Formula & Symmetry & Case & Theory & Remark & Result & expt. \\
\hline
Ge1 Ta1 V1 & I4/mmm, #139 & - & PBEsol & - & electronic DOS in a window of about ±0.2 eV centered on the Fermi energy 0.844 states/eV per atom & - \\
CO2-III & Cmce & +2.25% biaxial strain in the (010) plane & rVV10 & without LO-TO splitting & highest-frequency Γ mode without LO–TO splitting 2294 cm⁻¹ & CO2 (alpha-CO2 (cubic), Pa-3): highest zone-centre phonon = 2344 cm⁻¹ (film, 65 K, infrared transmission spectroscopy) \\
Ag1 F4 Y1 & P4/mmm, #123 & in the AgSbF$_4$ lattice & LDA & - & electron band mass 0.53 m₀ & - \\
Au1 Nb8 Ni3 & C2/m, #12 & - & r²SCAN & - & Au-site bond length averaged over the 12 nearest neighbours 2.808 Å & - \\
C2 Ge5 Si8 Sn1 & Fmm2, #42 & shear strain of +1.5% between the [100] and [010] directions & PBEsol & - & calculated band gap 0.00 eV & - \\
Br1 I1 K1 & Cm, #8 & - & HSE06 & doubtful & harmonic mean of the directional hole effective masses 0.271 m₀ & - \\
Cd2 Ti1 Zn1 & P4/mmm, #123 & - & optB86b-vdW & - & volume 18.0 Å³ per atom & - \\
Ag1 Cu1 Li5 & Imm2, #44 & - & MACE-MPA-0 (machine-learned potential) & - & minimum optical phonon frequency ω$_{min}$ at the Γ point (imaginary modes negative) 26.71 cm⁻¹ & - \\